Calculated properties

When C12H10N2O5 (space group P-1) is calculated with r2SCAN+rVV10 shifted to the HSE06 gap, the refractive index n (λ → ∞) is 1.85, the ε_inf is 3.42, the RI at 589 nm is 1.95, the long-wavelength refractive-index anisotropy is 0.511, the birefringence (λ = 589 nm) is 0.670 and the Abbe number is 9.2.

We ran r2SCAN shifted to the HSE06 gap + SOC on Tl4PbI6 (space group Pbam) and found that its refractive index n (λ → ∞) is 2.62, its ε_inf is 6.87, its RI at 589 nm is 2.99, its long-wavelength refractive-index anisotropy is 0.020, its birefringence (λ = 589 nm) is 0.010 and its direct absorption onset at α = 1 μm⁻¹ is 2.41 eV.

When Hf2FePdSb2 (space group I-42d) is calculated with r2SCAN shifted to the HSE06 gap, the refractive index n (λ → ∞) is 4.05, the ε_inf is 16.4, the RI at 589 nm is 5.78, the long-wavelength refractive-index anisotropy is 0.005, the birefringence (λ = 589 nm) is 0.167 and the direct absorption onset at α = 1 μm⁻¹ is 1.88 eV.

We ran r2SCAN+rVV10 shifted to the HSE06 gap on Cu(HSeO3)2·2H2O (space group P2_1/c) and found that its refractive index n (λ → ∞) is 1.75, its ε_inf is 3.05, its RI at 589 nm is 1.77, its long-wavelength refractive-index anisotropy is 0.096, its birefringence (λ = 589 nm) is 0.105 and its Abbe number is 38.

When K2PtS15 (space group Cc) is calculated with r2SCAN+rVV10 shifted to the HSE06 gap, the refractive index n (λ → ∞) is 2.41, the ε_inf is 5.80, the RI at 589 nm is 2.66, the long-wavelength refractive-index anisotropy is 0.078, the birefringence (λ = 589 nm) is 0.131 and the direct absorption onset at α = 1 μm⁻¹ is 2.72 eV.

When Cd5(AsO4)3Cl (space group P63/m) is calculated with r2SCAN shifted to the HSE06 gap, the refractive index n (λ → ∞) is 1.88, the ε_inf is 3.52, the RI at 589 nm is 1.91, the long-wavelength refractive-index anisotropy is 0.012, the birefringence (λ = 589 nm) is 0.013 and the Abbe number is 33.

We ran r2SCAN+U+rVV10 shifted to the HSE06 gap on Ca2MnO3Cl (space group P4/nmm) and found that its refractive index n (λ → ∞) is 1.94, its ε_inf is 3.76, its RI at 589 nm is 1.98, its long-wavelength refractive-index anisotropy is 0.084, its birefringence (λ = 589 nm) is 0.101 and its Abbe number is 29.

We ran r2SCAN shifted to the HSE06 gap on Li2TeO4 (space group P4_122) and found that its refractive index n (λ → ∞) is 1.79, its ε_inf is 3.21, its RI at 589 nm is 1.82, its long-wavelength refractive-index anisotropy is 0.012, its birefringence (λ = 589 nm) is 0.012 and its Abbe number is 40.

When C26H38Cl2N2O4Ru2 (space group P-1) is calculated with r2SCAN+rVV10 shifted to the HSE06 gap, the refractive index n (λ → ∞) is 1.76, the ε_inf is 3.09, the RI at 589 nm is 1.80, the long-wavelength refractive-index anisotropy is 0.085, the birefringence (λ = 589 nm) is 0.100 and the Abbe number is 26.

We ran r2SCAN shifted to the HSE06 gap + SOC on WTe2 (space group P-6m2) and found that its refractive index n (λ → ∞) is 3.56, its ε_inf is 12.7, its RI at 589 nm is 4.08, its long-wavelength refractive-index anisotropy is 0.929, its birefringence (λ = 589 nm) is 1.156 and its direct absorption onset at α = 1 μm⁻¹ is 1.15 eV.

When SrZrF6 (space group R-3m) is calculated with r2SCAN shifted to the HSE06 gap, the refractive index n (λ → ∞) is 1.52, the ε_inf is 2.31, the RI at 589 nm is 1.53, the long-wavelength refractive-index anisotropy is 0.029, the birefringence (λ = 589 nm) is 0.030 and the Abbe number is 84.

We ran r2SCAN+rVV10 shifted to the HSE06 gap on C13H19N3O5 (space group P2_1) and found that its refractive index n (λ → ∞) is 1.73, its ε_inf is 3.00, its RI at 589 nm is 1.77, its long-wavelength refractive-index anisotropy is 0.215, its birefringence (λ = 589 nm) is 0.249 and its Abbe number is 23.

We ran r2SCAN+rVV10 shifted to the HSE06 gap on Na4Y3UTe8 (space group R-3m) and found that its refractive index n (λ → ∞) is 2.57, its ε_inf is 6.59, its RI at 589 nm is 2.57, its long-wavelength refractive-index anisotropy is 0.213, its birefringence (λ = 589 nm) is 0.113 and its direct absorption onset at α = 1 μm⁻¹ is 1.33 eV.

When CsRbCdBr4 (space group Ama2) is calculated with r2SCAN+rVV10 shifted to the HSE06 gap, the refractive index n (λ → ∞) is 1.71, the ε_inf is 2.94, the RI at 589 nm is 1.75, the long-wavelength refractive-index anisotropy is 0.014, the birefringence (λ = 589 nm) is 0.015 and the Abbe number is 30.

We ran r2SCAN shifted to the HSE06 gap + SOC on Bi2Cu2HfO4Se2 (space group I4/mmm) and found that its refractive index n (λ → ∞) is 3.32, its ε_inf is 11.0, its RI at 589 nm is 3.78, its long-wavelength refractive-index anisotropy is 0.027, its birefringence (λ = 589 nm) is 0.045 and its direct absorption onset at α = 1 μm⁻¹ is 1.26 eV.

We ran r2SCAN shifted to the HSE06 gap on Na7H5O (space group Cmcm) and found that its refractive index n (λ → ∞) is 1.64, its ε_inf is 2.70, its RI at 589 nm is 1.69, its long-wavelength refractive-index anisotropy is 0.039, its birefringence (λ = 589 nm) is 0.044 and its Abbe number is 19.

When Cs2S2O3·H2O (space group C2/m) is calculated with r2SCAN shifted to the HSE06 gap, the refractive index n (λ → ∞) is 1.69, the ε_inf is 2.87, the RI at 589 nm is 1.72, the long-wavelength refractive-index anisotropy is 0.081, the birefringence (λ = 589 nm) is 0.093 and the Abbe number is 43.

We ran r2SCAN+U shifted to the HSE06 gap on Na5MnO4 (space group Pmn2_1) and found that its refractive index n (λ → ∞) is 1.73, its ε_inf is 2.98, its RI at 589 nm is 1.79, its long-wavelength refractive-index anisotropy is 0.063, its birefringence (λ = 589 nm) is 0.078 and its Abbe number is 12.

We ran r2SCAN+rVV10 shifted to the HSE06 gap on BeH2Br2 (space group C2/c) and found that its refractive index n (λ → ∞) is 1.74, its ε_inf is 3.04, its RI at 589 nm is 1.77, its long-wavelength refractive-index anisotropy is 0.032, its birefringence (λ = 589 nm) is 0.034 and its Abbe number is 42.

When TaO(PO4) (space group Pnma) is calculated with r2SCAN shifted to the HSE06 gap, the refractive index n (λ → ∞) is 1.79, the ε_inf is 3.20, the RI at 589 nm is 1.83, the long-wavelength refractive-index anisotropy is 0.051, the birefringence (λ = 589 nm) is 0.059 and the Abbe number is 29.

We ran r2SCAN+rVV10 shifted to the HSE06 gap on C10H8Cu2N8 (space group P21/c) and found that its refractive index n (λ → ∞) is 2.13, its ε_inf is 4.53, its RI at 589 nm is 2.55, its long-wavelength refractive-index anisotropy is 0.651, its birefringence (λ = 589 nm) is 0.896 and its direct absorption onset at α = 1 μm⁻¹ is 1.98 eV.

We ran r2SCAN shifted to the HSE06 gap on CdTcO4I (space group C2/m) and found that its refractive index n (λ → ∞) is 2.05, its ε_inf is 4.20, its RI at 589 nm is 2.21, its long-wavelength refractive-index anisotropy is 0.101, its birefringence (λ = 589 nm) is 0.091 and its direct absorption onset at α = 1 μm⁻¹ is 2.40 eV.

When MgGa2TeO6 (space group C2/c) is calculated with r2SCAN shifted to the HSE06 gap, the refractive index n (λ → ∞) is 1.98, the ε_inf is 3.94, the RI at 589 nm is 2.03, the long-wavelength refractive-index anisotropy is 0.103, the birefringence (λ = 589 nm) is 0.116 and the Abbe number is 27.

When SnSe (space group P2_1/m) is calculated with r2SCAN+rVV10 shifted to the HSE06 gap, the refractive index n (λ → ∞) is 4.09, the ε_inf is 16.7, the RI at 589 nm is 5.31, the long-wavelength refractive-index anisotropy is 0.477, the birefringence (λ = 589 nm) is 0.873 and the direct absorption onset at α = 1 μm⁻¹ is 1.18 eV. Measurements on SnSe (Pnma) find an electronic permittivity of 16 (single crystal, along c, 295 K, far-infrared reflectance). Measurements on SnSe (orthorhombic distorted rock salt, Pnma) find a refractive index of 3.9 (300 K).

When Li2AgPaS4 (space group P2/m) is calculated with r2SCAN shifted to the HSE06 gap, the refractive index n (λ → ∞) is 2.62, the ε_inf is 6.88, the RI at 589 nm is 3.10, the long-wavelength refractive-index anisotropy is 0.342, the birefringence (λ = 589 nm) is 0.611 and the direct absorption onset at α = 1 μm⁻¹ is 1.84 eV.

When Bi3AlO6 (space group Cmc2_1) is calculated with r2SCAN shifted to the HSE06 gap, the refractive index n (λ → ∞) is 2.31, the ε_inf is 5.33, the RI at 589 nm is 2.41, the long-wavelength refractive-index anisotropy is 0.027, the birefringence (λ = 589 nm) is 0.031 and the Abbe number is 18.

When Hg2PdPuO6 (space group C2/m) is calculated with r2SCAN shifted to the HSE06 gap, the refractive index n (λ → ∞) is 2.72, the ε_inf is 7.40, the RI at 589 nm is 3.37, the long-wavelength refractive-index anisotropy is 0.365, the birefringence (λ = 589 nm) is 0.560 and the direct absorption onset at α = 1 μm⁻¹ is 2.01 eV.

When Rb2WClF6 (space group P1) is calculated with r2SCAN+U shifted to the HSE06 gap, the refractive index n (λ → ∞) is 1.52, the ε_inf is 2.32, the RI at 589 nm is 1.56, the long-wavelength refractive-index anisotropy is 0.020, the birefringence (λ = 589 nm) is 0.028 and the direct absorption onset at α = 1 μm⁻¹ is 2.54 eV.

We ran r2SCAN shifted to the HSE06 gap on CuCo4GaSe8 (space group F-43m) and found that its refractive index n (λ → ∞) is 3.73, its ε_inf is 13.9, its RI at 589 nm is 4.92, its direct absorption onset at α = 1 μm⁻¹ is 1.56 eV, its computed blueshift of the absorption onset from the bandgap is 0.61 eV and its direct absorption onset at α = 10 μm⁻¹ is 1.74 eV.

We ran r2SCAN shifted to the HSE06 gap on Sr3(Se2O5)(SeO3)Cl2 (space group Pnma) and found that its refractive index n (λ → ∞) is 1.81, its ε_inf is 3.28, its RI at 589 nm is 1.84, its long-wavelength refractive-index anisotropy is 0.073, its birefringence (λ = 589 nm) is 0.077 and its Abbe number is 38.

When C16H20INO2 (space group P-1) is calculated with r2SCAN+rVV10 shifted to the HSE06 gap, the refractive index n (λ → ∞) is 1.94, the ε_inf is 3.75, the RI at 589 nm is 2.18, the long-wavelength refractive-index anisotropy is 0.678, the birefringence (λ = 589 nm) is 1.147 and the direct absorption onset at α = 1 μm⁻¹ is 2.67 eV.

We ran r2SCAN+rVV10 shifted to the HSE06 gap on Ba2AuP (space group R-3m) and found that its refractive index n (λ → ∞) is 3.08, its ε_inf is 9.48, its RI at 589 nm is 3.90, its long-wavelength refractive-index anisotropy is 0.158, its birefringence (λ = 589 nm) is 0.138 and its direct absorption onset at α = 1 μm⁻¹ is 1.18 eV.